First-principles data

Crystal; Symmetry; System; Method; Remark; Result; measured
Co5Al4Si; P4/mmm; -; AM05; -; magnetic moment per atom 0.08 Bohr magnetons per atom; -
ordered Sn0.5Ge0.5O2; Pmmm; +4.5% [100] uniaxial strain, lateral dimensions fixed; DFT-PBEsol; -; "ΔE vs. the undeformed cell 26.88 meV per atom; longitudinal stress in uniaxial tension (+) or compression (−) 16.61 GPa"; -
B2NP; P3m1; +2% equibiaxial strain in (10-10); DFT (r2SCAN); -; min. optical phonon freq. at Γ (imag. as negative) 292.4 1/cm; -
Rb3K3OTe2; Fmm2; -; DD-RSH-CAM; -; computed bandgap energy 2.94 eV; -
Ag2CdSnTe4; I-42m; -; hybrid DFT (HSE06); -; "computed smallest valence-to-conduction band gap at the same k-point 0.606 eV; directional harmonic mean hole mass ⟨1/mh*⟩⁻¹ 0.171 mₑ"; -
Ti2TaAl5; I4/mmm; -; SCAN; -; electronic DOS in a window of about ±0.2 eV centered on the Fermi energy 0.556 states/eV per atom; -
Mg2Zn3Al; R-3m; +0.8% biaxial strain in the (0001) plane; PET-OMAD-S (machine-learned potential); -; min. optical phonon freq. at Γ (imag. as negative) 62.86 1/cm; -
PtAg3; Pm-3m; uniaxially strained by +1% along [001]; HISS; -; "electronic DOS in a window of about ±0.2 eV centered on the Fermi energy 0.234 states/eV per atom; ⟨vF⟩ 11.93 10⁵ m/s; ΔE vs. the undeformed cell 0.194 meV per atom; longitudinal stress in uniaxial tension (+) or compression (−) 0.552 GPa"; -
L12 Fe3Pt; Pm-3m; -2.4% biaxial strain in the (110) plane; DFT-PBEsol; -; "electronic DOS in a window of about ±0.2 eV centered on the Fermi energy 1.281 states/eV per atom; ⟨vF⟩ 2.905 10⁵ m/s; DOS spin polarization near EF -18.93 %; max. atomic spin moment ms 2.514 μB; ΔE vs. the undeformed cell 14.43 meV per atom; direction-averaged in-plane stress σip (positive for tension) -7.985 GPa"; unstrained Fe3Pt (Pm-3m): ordered moment 2.7 μB (for Fe)
CaAuHg3; I4mm; -; HSE12s; -; volume per atom 25.1 Å³ per atom; -
Ag3Cu2In; P-6m2; -; HSE03; -; computed bandgap energy 0.00 eV; -
Y3ZnAl2; P4/mmm; -; PET-MAD-S 1.6 (machine-learned potential); -; min. optical phonon freq. at Γ (imag. as negative) 88.48 1/cm; -
AgZn2InS4; I-42m; -; DFT-PBEsol; -; elastic-constant Debye temperature TD 273.0 K; -
Hf3NbCN2; I4mm; -; MACE-MPA-0 (machine-learned potential); -; bulk modulus K 237 GPa; -
wurtzite GaP; P63mc; -; BLYP; without LO-TO splitting; highest optical phonon frequency at Γ 337 1/cm; GaP (F-43m): highest zone-centre phonon 364.2 cm⁻¹ (far-infrared ellipsometry)
YInO3; Pnma; +3% biaxial strain in the (001) plane; DFT-PBEsol; -; computed bandgap energy 2.57 eV; unstrained YInO3 (P63cm): band gap 3.8 eV (powder, diffuse reflectance edge)
CaMgAgAlS4; I-4; -; DFT (LDA); -; directional harmonic mean hole mass ⟨1/mh*⟩⁻¹ 1.819 mₑ; -
Ti3Ga5; Pmmm; -; r²SCAN+SOC; -; volume per atom 15.4 Å³ per atom; -
CoPd5; Cmmm; -; DFT (r2SCAN); -; "a 3.829 Å; cell length b 11.65 Å; cell length c 3.901 Å; mass density 11.28 g/cm³; average nearest-neighbor distance ⟨dNN⟩ 2.696 Å"; -
CdCN2; R-3m; +1.5% equibiaxial strain in (11-20); PET-OMat-S (machine-learned potential); -; volume per atom 13.9 Å³ per atom; unstrained CdCN2 (R-3m): volume 13.10 Å³/atom (diffraction)
Si; Ia-3; -1.6% equibiaxial strain in (001); B1WC; -; "ΔE vs. the undeformed cell 6.779 meV per atom; direction-averaged in-plane stress σip (positive for tension) -3.760 GPa"; -
BeZn3Te4; P-4m2; -1.2% biaxial strain in the (100) plane; DFT-PBEsol; -; static dielectric constant κ 10.6; -
PtBiTe; Pmn2_1; uniaxially strained by +1.6% along [001]; DFT (r2SCAN); -; "a 4.240 Å; cell length b 5.518 Å; cell length c 6.812 Å; mass density 11.08 g/cm³; average nearest-neighbor distance ⟨dNN⟩ 2.760 Å; minimum distance from Pt to its nearest neighbors 2.745 Å"; unstrained PtBiTe (maslovite, Pa-3): density 11.81 g/cm³ (calculated from X-ray cell)
K2YRuO6; Fm-3m; -; DFT (r2SCAN); -; "Poisson's ratio (Voigt–Reuss–Hill average) 0.267; longitudinal sound speed in the polycrystalline material 7.226 km/s; speed of sound (shear waves, polycrystal) 4.072 km/s; elastic-constant Debye temperature TD 561.1 K"; -